Calculated properties

PET-OMAD-S (machine-learned potential) gives B2 VRu (Pm-3m) (+1.5% uniaxial strain along [111]) an atomic volume of 13.2 Å3/atom. When unstrained VRu (Pm-3m) is measured, the volume is 13.50 Å³/atom (diffraction).

r2SCAN+D3(BJ)-ATM gives HfSnS2Se2 (Cm, No. 8) (-3% uniaxial strain along [001]) an atomic volume of 24.4 Å3/atom.

PET-MAD-S 1.6 (machine-learned potential) predicts that Sn3HgSeTe3 (Amm2) has an atomic volume of 32.0 Å3/atom.

r2SCAN+D3(BJ) gives cinnabar (mercuric sulfide) (-1.6% biaxial strain in the (11-20) plane) an atomic volume of 23.6 Å3/atom. Measurements on unstrained HgS (P3221) find a volume of 23.55 Å³/atom (diffraction).